First-principles data

We ran GW (G0W0 from PBE) on B1 BaSe (under an applied pressure of 3 GPa) and found that its calculated smallest direct gap is 3.096 eV. Measurements on BaSe (NaCl type, Fm-3m) at ambient pressure find a smallest direct gap of 3.66 eV (single crystal, 2 K, direct gap at X point).
We ran PBEsol on ZnTe in F-43m (+3% uniaxial strain along [111]) and found that its calculated band gap is 1.08 eV. In the lab, unstrained ZnTe (F-43m) shows a band gap of 2.39 eV (2 K).